Calculated properties

formula	space group	case	method	remark	result	lab value
Sr2CuTl2O6	Cmce, No. 64	-2.4% uniaxial strain along [010]	PBEsol	-	volume 14.2 Å³/atom	-
GeSiO4	P63	-1.5% uniaxial strain along [0001]	rigid-ion Morse (force field)	doubtful	volume 18.7 Å³/atom	-
PtAuHg2Ge2	R-3m, No. 166	-	SevenNet-l3i5 (machine-learned potential)	-	formation energy -0.08 eV/atom	-
PtSiCSn	P3m1	-	LDA	-	density of states within about 0.2 eV of the Fermi level 0.348 states/eV per atom	-
VTaO4	I-4m2	spins ferromagnetic	WC	-	computed band gap 0.00 eV	-
ordered Sr0.5Ca0.5HfO3	P4/mmm, No. 123	-	GW (G₀W₀@PBE)	-	computed smallest direct gap 5.782 eV	-
LiCuIBr	P3m1, No. 156	-	optB88-vdW	-	volume 27.7 Å³/atom	-
LaFeO2S	P4/mmm, No. 123	-	PBE	-	density of states within about 0.2 eV of the Fermi level 0.578 states/eV per atom; spin polarisation near the Fermi level -59.11 %; largest spin moment on one atom 2.818 μB	-
Gd5Re2C7	Cmmm, No. 65	-	PBE+U	-	lattice constant a 8.015 Å; lattice constant b 14.88 Å; lattice constant c 3.475 Å	-
NiI2	C2/m	-	r²SCAN	-	magnetic moment 0.00 μB/atom	-
LaGa2	P6/mmm	+1.5% biaxial strain in the (0001) plane	PBEsol	-	density of states within about 0.2 eV of the Fermi level 0.578 states/eV per atom; mean Fermi velocity 4.488 10⁵ m/s; energy relative to the unstrained cell 5.580 meV/atom; mean in-plane stress, positive in tension 2.527 GPa	-
Zr3GeO8	I-42m, No. 121	+1.6% biaxial strain in the (001) plane	rigid-ion Morse (force field)	-	energy relative to the unstrained cell 10.61 meV/atom; mean in-plane stress, positive in tension 9.303 GPa	-
palladium thiophosphate	P-3m1, No. 164	-1.5% biaxial strain in the (0001) plane, other dimensions held	PBE0@PBE	-	computed smallest direct gap 3.433 eV	-
Mn2ZnTe3	P-3m1	-0.5% uniaxial strain along [0001]	r²SCAN	-	magnetic moment 1.52 μB/atom	-
ordered Cd0.5Zn0.5Te	R3m, No. 160	-	PBEsol	-	computed band gap 0.74 eV	-
AgBiO2	P4mm, No. 99	on the lattice of AuBiO2	HSEsol	-	computed smallest direct gap 1.563 eV	-
PbSrSn2O6	P4/mmm, No. 123	-	PBE	-	formation energy -1.73 eV/atom	-
Pb3SiS8	R-3m, No. 166	on the lattice of Sn3SiS8	LDA	-	mean distance to the nearest neighbour 2.442 Å; mean distance from the Pb site to its 6 nearest neighbours 2.631 Å	-
PtNi6	C2/m, No. 12	spins alternating (010) planes	PBEsol	doubtful	density of states within about 0.4 eV of the Fermi level 2.011 states/eV per atom	-
tantalum pentoxide	Cmmm, No. 65	-	PBEsol	-	volume 13.8 Å³/atom	Ta2O5 (Pmmm): volume 12.73 Å³/atom (diffraction)
Ca2BiNbO6	P4/mmm, No. 123	-	PBE	without LO-TO splitting	highest zone-center phonon 723 cm-1	-
ordered Sn0.75Si0.25S0.5Se1.5	P-3m1, No. 164	on the lattice of Sn3GeS2Se6	PBE+D3(BJ)	-	mean distance to the nearest neighbour 2.643 Å; mean distance from the Si site to its 6 nearest neighbours 2.558 Å	-
IrAuCd4Al2	R3m	-	SevenNet-l3i5 (machine-learned potential)	-	elastic constant C11 96.49 GPa; elastic constant C12 105.7 GPa; elastic constant C13 45.04 GPa; elastic constant C33 49.22 GPa; elastic constant C44 7.77 GPa	-
B3N2As	P3m1, No. 156	-	PET-OMat-S (machine-learned potential)	-	volume 8.3 Å³/atom	-